Calculated properties

| Compound | Space group | Case | experiment | Functional | Remark | Result |
|---|---|---|---|---|---|---|
| CuNiBa2As2 | P-6m2 | on the lattice of Sr2NiCuAs2 | - | PBEsol+DMFT | - | calculated electronic band gap 0.00 eV |
| KRbCs4P2 | P-6m2 | - | - | r2SCAN meta-GGA | - | electron band mass 0.21 m₀ |
| TlLiKSb | R3m | - | - | PET-OMAD-S (machine-learned potential) | - | Voigt–Reuss–Hill shear modulus 10.33 GPa; E_Hill 26.19 GPa; c11 40.49 GPa; c12 14.36 GPa; c13 9.20 GPa; c33 27.25 GPa |
| cadmium(II) sulfide | R3m | +1.5% uniaxial strain along [1-100] | unstrained CdS (phase not stated): band gap = 2.42 eV (direct, bulk) | HSE06 hybrid DFT | - | calculated electronic band gap 2.16 eV |
| Cd3BeS2Se2 | R3m | - | - | HSE06 hybrid DFT | - | calculated electronic band gap 1.82 eV |
| Mg2CdTe3 | I4/mmm | - | - | HSE06 hybrid DFT | - | calculated electronic band gap 0.17 eV |
| CoNiAlSi2 | P2/c | - | - | DFT (PBEsol) | - | DOS near EF (about ±0.4 eV) 0.228 states/eV per atom |
| Sn4Cu2Ni | R-3m | -3% biaxial strain in the (0001) plane | - | r2SCAN meta-GGA | - | cell volume per atom 18.9 Å^3/atom |
| MoV2Se6 | P-6m2 | -1% uniaxial strain along [11-20] | - | PBEsol+DMFT | - | maximum long-time d-shell magnetic moment in the paramagnetic phase 0.581 Bohr magnetons; largest unscreened (instantaneous) d-shell local moment 1.864 Bohr magnetons; quasiparticle mass enhancement 1.616 |
| NaCdPS4 | I-4 | - | - | SevenNet-0 (machine-learned potential) | - | cell volume per atom 27.4 Å^3/atom |
| NbHfPbNaO6 | F-43m | - | - | SevenNet-l3i5+D3(BJ) (machine-learned potential) | - | E_f -2.51 eV/atom |
| Al2TiLa3O9 | P-3m1 | +1.5% biaxial strain in the (11-20) plane | - | r2SCAN meta-GGA | - | DOS near EF (about ±0.4 eV) 0.133 states/eV per atom; spin polarization near the Fermi level 73.55 %; maximum spin magnetic moment on a single atom 0.732 Bohr magnetons; strain-induced change in total energy -3.745 meV atom⁻¹; avg. in-plane stress (+ = tension) 3.461 GPa |
| Zr2GeBiTe2 | P-4m2 | - | - | r2SCAN+D3(BJ) | - | crystallographic density Dx 8.366 g/cm3; average nearest-neighbour interatomic distance 2.988 Å; lattice parameter a 4.078 Å; c 8.585 Å; average Bi-site bond length (8 nearest neighbors) 2.953 Å |
| cesium nickel trifluoride | Pm-3m | - | CsNiF3 (P63/mmc): volume = 17.60 Å³/atom (diffraction) | DFT (PBEsol) | not the ground state | cell volume per atom 14.4 Å^3/atom |
| HfZr3Se12 | Cm | - | - | r2SCAN+D3(BJ) | - | hole eff. mass (directional harmonic avg.) 0.561 m₀ |
| Cd6S2SeTe3 | P3m1 | -0.8% biaxial strain in the (10-10) plane | - | DFT (PBEsol) | - | cell volume per atom 29.4 Å^3/atom |
| Sn4AgAu2 | R-3m | - | - | PET-MAD-S 1.6 (machine-learned potential) | - | cell volume per atom 24.1 Å^3/atom |
| CHN5O3 | Cc | -1.6% uniaxial strain along [001] | - | DFT-LDA | - | calculated minimum direct band gap 3.163 eV |
| IrNbPb2O6 | Fm-3m | - | - | SevenNet-l3i5 (machine-learned potential) | - | lowest zone-center optical phonon frequency (negative if imaginary) -81.63 cm⁻¹ |
| hR24-tungsten triboride | - | - | - | PET-OMat-S (machine-learned potential) | - | bulk modulus B0 298 GPa |
| Ta2MoGe2Si4 | C2 | at 3 GPa | - | r2SCAN meta-GGA | - | cell volume per atom 14.4 Å^3/atom |
| tricopper silicide | Fm-3m | - | - | r2SCAN+SOC | - | DOS near EF (about ±0.2 eV) 0.214 states/eV per atom |
| Co3Mo3Nb | P-6m2 | - | - | PET-OMat-S (machine-learned potential) | - | cell volume per atom 13.7 Å^3/atom |
| Cu5MgS5Se | P3m1 | - | - | DFT-LDA | - | DOS near EF (about ±0.4 eV) 0.671 states/eV per atom |